| Formula | Space group | Case | Theory | Remark | Result | observed |
|---|---|---|---|---|---|---|
| TaSe2 | R-3m | -1.6% biaxial strain in the (0001) plane | r²SCAN+D3(BJ) | - | cell volume per atom 22 Å³/atom | unstrained TaSe2 (P63/mmc): volume = 21.67 Å³/atom (diffraction) |
| CuAlS2 | P1, triclinic | - | HSE06 hybrid DFT | doubtful: it includes the strain energy of another functional's geometry | configurational energy (I-42d ordering taken as zero) 64.00 meV per atom | - |
| HgSnAs2 | Cm, monoclinic | - | r2SCAN meta-GGA | doubtful: it includes the strain energy of another functional's geometry | configurational energy (I-42d ordering taken as zero) 51.63 meV per atom | - |
| BaSrLaTaO6 | Cm | -1.5% uniaxial strain along [001] | HSE06 hybrid DFT | - | longest La bond length in the first coordination shell 2.413 Å; average strain perpendicular to the loading direction 0.537 % | - |
| BaP2O4H4 | Ccce | - | MACE-MPA-0+D3(BJ) (machine-learned potential) | - | cell volume per atom 14 Å³/atom | volume = 13.64 Å³/atom (296 K, diffraction) |
| Sc4MoIr3 | I4/mmm, tetragonal | - | HSE06 hybrid DFT | doubtful | cell volume per atom 17 Å³/atom | - |
| MnPt6Ni | P4/mmm | - | PET-OMat-S (machine-learned potential) | - | Hill-averaged shear modulus GH 70.11 GPa; VRH Young's modulus 187.7 GPa; elastic stiffness constant C11 259.1 GPa; elastic stiffness constant C12 168.2 GPa; elastic stiffness constant C13 159.9 GPa; elastic stiffness constant C33 253.5 GPa | - |
| RuPd3 | Pm-3m, cubic | - | LAK | doubtful | avg. Fermi velocity vF 3.314 10⁵ m/s | - |
| V8CrMo3 | C2/m | +1% biaxial strain in the (100) plane | GGA-PBEsol | - | calculated Eg 0.0 eV | - |
| NiSnBi | R-3m, rhombohedral | - | HSE06+D3(BJ) | - | formation enthalpy -0.2 eV per atom | - |
| Co3CuAl2 | P3m1 | - | MACE-MPA-0 (machine-learned potential) | - | cell volume per atom 12 Å³/atom | - |
| PrAg2Ga2 | I4/mmm, tetragonal | - | BEEF-vdW | - | cell volume per atom 22 Å³/atom | - |
| Zr3GeP | P-1 | - | HSE06 hybrid DFT | - | calculated Eg 0.0 eV | - |
| PdTeSe | P-3m1 | - | r2SCAN meta-GGA | - | calculated Eg 0.0 eV | - |
| orthorhombic perovskite CaZrO3 | - | +1.6% uniaxial strain along [010] | r2SCAN meta-GGA | - | cell volume per atom 13 Å³/atom | unstrained CaZrO3 (Pnma): volume = 12.87 Å³/atom (diffraction) |
| In4AlN4Sb | Imm2 | - | GGA-PBEsol | - | density of states N(E) averaged over approximately EF ± 0.2 eV 0.246 states/eV per atom | - |
| AuZn2Sn | P4/mmm, tetragonal | - | HSE06 hybrid DFT | - | calculated Eg 0.0 eV | - |
| KBiSTe | R3m, rhombohedral | R3m order with 50% unlike pairs | r2SCAN meta-GGA | - | formation enthalpy -0.8 eV per atom | - |
| Pt4Ni | I4/mmm, tetragonal | - | r2SCAN meta-GGA | - | calculated Eg 0.0 eV | - |
| C10H10Br4N2Zn | P21/c | - | PBEsol+D3 | - | calculated Eg 1.5 eV | - |
| ScInS2 | P-3m1 | - | PET-MAD-S 1.6 (machine-learned potential) | - | elastic stiffness constant C44 10.06 GPa; Poisson's ratio (Voigt–Reuss–Hill average) 0.311; polycrystalline P-wave velocity 4.270 km/s; polycrystalline transverse sound velocity 2.237 km/s; elastic Debye temperature θD 261.1 K | - |
| WTiMoS6 | P3m1, trigonal | - | HSE06+D3(BJ) | - | formation enthalpy -1.2 eV per atom | - |
| BaCoSe2O8 | R-3, rhombohedral | spins 120° spiral | LDA+U | - | calculated Eg 2.4 eV | - |
| C6H18Cr2N12 | R-3 | at 2 GPa | DD-RSH-CAM | - | total magnetic moment per atom 0.2 μB/atom | - |